TaRuO$_5$ in P$\bar{1}$, #2 by r2SCAN+rVV10 -> atomic volume 11.3 Å^3/atom
layered perovskite MoSr$_2$O$_4$ by r²SCAN -> atomic volume 14.2 Å^3/atom
wurtzite ZnTe in P6$_3$mc, #186 by r2SCAN+rVV10 -> atomic volume 28.1 Å^3/atom; vs experiment: volume = 27.59 Å³/atom (diffraction)
IrFeMn in Cmcm, #63 by r²SCAN -> atomic volume 13.4 Å^3/atom
SrRhAl in P213 by r²SCAN -> atomic volume 24.4 Å^3/atom
TaGd$_2$O$_5$ in P$\bar{1}$, #2 by r²SCAN -> atomic volume 13.7 Å^3/atom
Ag2PbCdO4 in C2/m by r²SCAN -> atomic volume 15.9 Å^3/atom
Mn$_2$CrTi$_2$C$_2$ in I4/mmm, #139 by GGA-PBEsol -> atomic volume 10.7 Å^3/atom
Co2Be2Al in P4/mmm by r²SCAN -> atomic volume 9.5 Å^3/atom
La$_3$BaAs$_3$S in Pmmn, #59 by r²SCAN -> atomic volume 30.6 Å^3/atom
CrMn$_5$O$_6$ in P4$_2$/mmc, #131 by r2SCAN+U -> atomic volume 12.9 Å^3/atom
LiCd2InTe4 in I-4 by HSE06 -> atomic volume 34.1 Å^3/atom
Hf$_3$P$_4$ in P4/mmm, #123 by r2SCAN+rVV10 -> atomic volume 17.7 Å^3/atom
Al$_3$In$_2$N$_5$ in Cmc2$_1$, #36 by r²SCAN -> atomic volume 12.2 Å^3/atom
Ni$_3$Hf$_2$As$_3$ in Pnma, #62, treated as non-magnetic by r2SCAN+rVV10 -> atomic volume 14.9 Å^3/atom
Pt$_2$BaSi$_2$ in I4/mmm, #139 by r²SCAN -> atomic volume 20.9 Å^3/atom